Calculated properties

- Cs2SrSnCl6 [P4/mmm]: PET-OMAD-S (machine-learned potential) energy of formation -1.9 eV/atom
- MoRu2Co [P-6m2]: DFT (PBE) (remark: doubtful: it includes the strain energy of another functional's geometry) energy of formation 0.1 eV/atom
- ZrRuPtSi2 [I-4m2]: DFT (PBE) energy of formation -0.9 eV/atom
- Ti2CS2 [I4/mmm]: DFT (PBE) (remark: doubtful: it includes the strain energy of another functional's geometry) energy of formation -0.8 eV/atom
- Ba2BiTaO6 [R-3]: TPSS (remark: doubtful: it includes the strain energy of another functional's geometry) energy of formation -2.6 eV/atom
- Sr2AlNbO6 [P4/mmm]: r2SCAN meta-GGA (remark: doubtful: it includes the strain energy of another functional's geometry) energy of formation -3.2 eV/atom
- mercury(II) sulfate [Pmn21]: PW91 (remark: doubtful: it includes the strain energy of another functional's geometry) energy of formation -1.1 eV/atom; vs measured: formation enthalpy -707.4 kJ/mol (powder, standard thermochemical table)
- CoPt3Ni2Si3 [P3m1]: r2SCAN meta-GGA (remark: doubtful: it includes the strain energy of another functional's geometry) energy of formation -0.3 eV/atom
- ScNiP [Pnma]: DFT (PBE) energy of formation -1.2 eV/atom
- TiVC2 [R-3m]: PET-OMat-S (machine-learned potential) energy of formation -0.7 eV/atom
- TaVB2 [R-3m]: DFT (PBE) energy of formation -0.5 eV/atom
- dilithium peroxide [P-62m]: DFT (PBEsol) energy of formation -1.5 eV/atom; vs measured: Li2O2 (P63/mmc): formation enthalpy -151.7 kcal/mol (298 K)